Computed values

Task: estimate the PBEsol result for B2 PdMn [Pm-3m] (remark: not the ground state).
Answer: density of states within about 0.2 eV of the Fermi energy 0.567 states/eV per atom, Fermi velocity averaged over the Fermi surface 5.859 10⁵ m/s, spin polarization near EF -42.53 %, largest on-site spin moment 3.904 μB, direction-averaged ωp 6.638 eV and direction-averaged resistivity scaling figure of merit (ρ0λ) 8.022 10⁻¹⁶ Ω m²
Experiment gives PdMn (P4/mmm) an ordered moment of 4.4 μB (for Mn, neutron diffraction).

Task: estimate the PBE result for Ni₄V₈Y [I4/mmm].
Answer: volume 14 Å³/atom

Q: What does PBE give for L21 Co₂GeZn?
A: The net spin moment is 0.0 μ_B/atom.

Task: estimate the PBEsol+D3(BJ) result for Ga4TeSe2S [P3m1].
Answer: computed Eg 0.5 eV

Task: estimate the LDA result for MgZnGa4O8 [F-43m].
Answer: harmonic average of the effective mass of holes over crystal directions 2.181 m₀

Q: What does LAK give for Ba₃F₂In₂O₅ [I4/mmm]?
A: The formation energy is -2.9 eV per atom.

Q: What does PBE give for Al₆TaW [C2/m]?
A: The density of states within about 0.2 eV of the Fermi energy is 0.390 states/eV per atom.

Q: What does SevenNet-0 (machine-learned potential) give for titanium orthosilicate (TiSiO₄) [C2]?
A: The volume is 21 Å³/atom.

Task: estimate the optB86b-vdW result for C₂Ti₃ [R3m].
Answer: density of states within about 0.2 eV of the Fermi energy 0.463 states/eV per atom

Q: What does PBE give for CdMnO₆Sn₂ [R3]?
A: The computed Eg is 0.0 eV.

Task: estimate the PBEsol result for CdSe₂Zn [P4̄m2] (+2% biaxial strain parallel to (001)).
Answer: computed direct band gap 0.746 eV
In experiments on unstrained CdSe2Zn (alloy, F-43m), the band gap is 2.1 eV (experimental value quoted from Adachi's 2009 compilation).

Task: estimate the PBEsol result for diiron trioxide (Fe₂O₃) [R3̄c] (+1.6% biaxial strain parallel to (0001)) (remark: doubtful: the run may have ended in a false, metastable or unconverged electronic or spin state).
Answer: length of lattice vector a 4.805 angstrom, c 13.02 angstrom, volumetric mass density 6.114 g/cm3, avg. NN distance rNN 1.891 angstrom, shortest O–neighbor distance in the first coordination shell 1.891 angstrom and longest O bond length in the first coordination shell 1.954 angstrom
In experiments on unstrained Fe2O3 (R-3c), a = 5.035, c = 13.747 Å (diffraction). In experiments on unstrained Fe2O3 (α (hematite), R-3c), the density is 5.26 g/cm³.

Task: estimate the PBEsol result for GeSi [P2₁/m] (+2% biaxial strain parallel to (001)).
Answer: volume 22 Å³/atom

Task: estimate the MACE-MPA-0 (machine-learned potential) result for AlGa₂InO₆ [R3] (-4.5% uniaxial deformation along [11̄00], cell otherwise fixed).
Answer: total energy per atom referenced to zero strain 24.01 meV/atom and σ (uniaxial, tension positive) -17.34 GPa

Q: What does B3LYP give for Bi₂MgO₆Ti [R3̄] (+3% biaxial strain parallel to (0001))?
A: The computed direct band gap is 4.223 eV.

Task: estimate the LDA result for GaAsP2Te6 [R3].
Answer: volume 28 Å³/atom

Task: estimate the SevenNet-0+D3(BJ) (machine-learned potential) result for In₂S₂Se₂Zn [Cmm2] (remark: without LO-TO splitting).
Answer: highest Γ-point phonon frequency 293 1/cm

Task: estimate the PBE0 result for chalcopyrite CGSe [I4̄2d].
Answer: computed Eg 2.0 eV
When it is measured, the band gap is 1.68 eV (chalcopyrite, 300 K).

Q: What does MACE-MPA-0 (machine-learned potential) give for bornhardtite (tricobalt tetraselenide)?
A: The longitudinal acoustic velocity (polycrystalline average) is 4.723 km s⁻¹, the vt (polycrystal) is 2.360 km s⁻¹ and the Debye characteristic temperature from elastic data is 303.8 K.

Q: What does GFN1-xTB (tight binding) give for C₂Ge₃ [R3m]?
A: The volume is 15 Å³/atom.

Q: What does rVV10 give for BiS₃Sb [C2/m]?
A: The volume is 26 Å³/atom.

Task: estimate the GLLB-SC result for α-cristobalite silicon(IV) oxide (+2% uniaxial deformation along [001], cell otherwise fixed).
Answer: computed direct band gap 9.875 eV
Measurements on unstrained SiO2 (P42/mnm) find an optical gap of 8.75 eV (single crystal, 290 K, optical absorption threshold).

Task: estimate the vdW-DF-cx result for CoPb₂Se₂Te [P3m1].
Answer: volume 24 Å³/atom

Task: estimate the PBE result for C-type lutetium disilicate (+3% biaxial strain parallel to (001)).
Answer: longest Si bond length in the first coordination shell 1.654 angstrom and out-of-plane strain normal to (001) -3.165 %

Task: estimate the r2SCAN result for C40 vanadium disilicide [P6₄22].
Answer: volume 12 Å³/atom
In the lab, it shows a volume of 12.82 Å³/atom (diffraction).

Task: estimate the PBEsol result for MoS₉W₂ [Cmmm] (at a pressure of 0.5 GPa).
Answer: density of states within about 0.4 eV of the Fermi energy 0.593 states/eV per atom

Q: What does WC give for B2 RhZn?
A: The density of states within about 0.2 eV of the Fermi energy is 0.769 states/eV per atom and the Fermi velocity averaged over the Fermi surface is 4.778 10⁵ m/s.

Q: What does PBEsol give for AlAs₂Ga [Pmn2₁]?
A: The harmonic average of the effective mass of holes over crystal directions is 0.155 m₀.

Q: What does PBEsol give for In2PAs [R3m] (remark: without LO-TO splitting)?
A: The highest Γ-point phonon frequency is 319 1/cm.

Task: estimate the HSE06 result for carborundum (SiC) [P6₃/mmc] (at the lattice parameters of GeC).
Answer: computed direct band gap 1.265 eV
Measurements on unstrained SiC (cubic, F-43m) find a smallest direct gap of 6.0 eV (300 K).

Q: What does PET-OMAD-S (machine-learned potential) give for B₃GaN₂P₂ [P3m1] (remark: doubtful: it includes the strain energy of another functional's geometry)?
A: The formation energy is 0.1 eV per atom.

Task: estimate the LDA result for Hf₂Se₆Zr [P3̄m1] (-3% equibiaxial strain in (0001), other strain components zero).
Answer: computed Eg 0.0 eV